Simulation summary

r²SCAN+rVV10 gives Co7Au (Fm-3m) a V/N of 11.6 Å^3/atom. SevenNet-0 (machine-learned potential) predicts that Pd5Ag2Cu (I4/mmm) (remark: without LO-TO splitting) has a highest phonon wavenumber at q = 0 (without LO–TO splitting) of 202 cm-1. r2SCAN gives MnFeIn2 (Fm-3m) a formation energy of 0.19 eV/atom. r2SCAN gives Ba2Zn2OSe2F2 (I4/mmm) a lattice parameter a of 4.201 Å, a unit-cell edge length c of 19.66 Å, a calculated density of 5.910 g/cm^3 and an average nearest-neighbor distance ⟨dNN⟩ of 2.479 Å. LDA gives LaGaSe2 (Pmc21) an electron band mass of 0.47 m_0. WC gives CoPt4 (I4/mmm) a density of states within about 0.4 eV of the Fermi energy of 1.322 states/eV per atom, a DOS spin polarization near EF of -15.35 % and a largest local spin magnetic moment μ_spin of 1.997 μB. LDA predicts that Ag3RhCu6 (Pm) has a magnetization M of 0.00 μB/atom. r2SCAN gives Ta3CrMo2Co3Pt3 (P-1) (remark: doubtful) a formation energy of -0.26 eV/atom. PBEsol+SOC gives NbPt (Pmma) (shear strain of +5.4% between the [010] and [001] directions) a density of states within about 0.2 eV of the Fermi energy of 0.880 states/eV per atom and a Fermi-surface average of vF of 3.800 10⁵ m/s. HISS gives ordered ZnSnBiP0.5As0.5 (P1) an electron band mass of 0.03 m_0. HSE06 predicts that ZnMoO4 (P2/c) (-3% equibiaxial strain in (100)) has a calculated minimum direct energy gap of 3.854 eV, an energy difference ΔE with respect to the unstrained lattice of 15.25 meV/atom and an average in-plane stress (σxx + σyy)/2 (tensile > 0) of -7.622 GPa. When unstrained ZnMoO4 (wolframite, P2/c) is measured, the band gap is 3.22 eV. LDA predicts that K2HgTe (Fm-3m) has an electron band mass of 0.32 m_0. PET-OMat-S (machine-learned potential) gives LiAg2NbSe4 (P-42m) a bulk modulus K of 15 GPa. r²SCAN+rVV10 gives ordered Sn0.5Si0.5O2 (Pmn21) a calculated minimum direct energy gap of 2.851 eV. HSE06 gives MgScIrCu (F-43m) (remark: without LO-TO splitting) a highest phonon wavenumber at q = 0 (without LO–TO splitting) of 298 cm-1. r²SCAN+D3(BJ)-ATM gives ScAlO3 (R-3c) a V/N of 9.4 Å^3/atom. In experiments on ScAlO3 (Pnma), the volume is 9.30 Å³/atom (diffraction).